First-principles data

PBEsol predicts that KUCuS3 (Cmcm) (+1% uniaxial strain along [001]) has a volume of 23 Å³ per atom. When unstrained KUCuS3 (Cmcm) is measured, the volume is 23.66 Å³/atom (293 K, diffraction).
WC gives Cs2AgAuSe2 (P-6m2) a shear modulus (Hill average) of 17.12 GPa, a Young's modulus (Hill average) of 44.02 GPa, an elastic constant C11 of 75.56 GPa, an elastic constant C12 of 42.00 GPa, an elastic constant C13 of 14.21 GPa and an elastic constant C33 of 42.09 GPa.